First-principles data

With r2SCAN, we obtain for Be2SiO4 (space group Pc) a volume of 8.7 Å³ per atom. In the lab, Be2SiO4 (R-3) shows a volume of 8.82 Å³/atom (diffraction).

Calculations on CaC6 (space group P6/mmm) with r2SCAN yield a resistivity at 300 K of a square wire 8 nm wide in r2SCAN of 25.5 μΩ cm.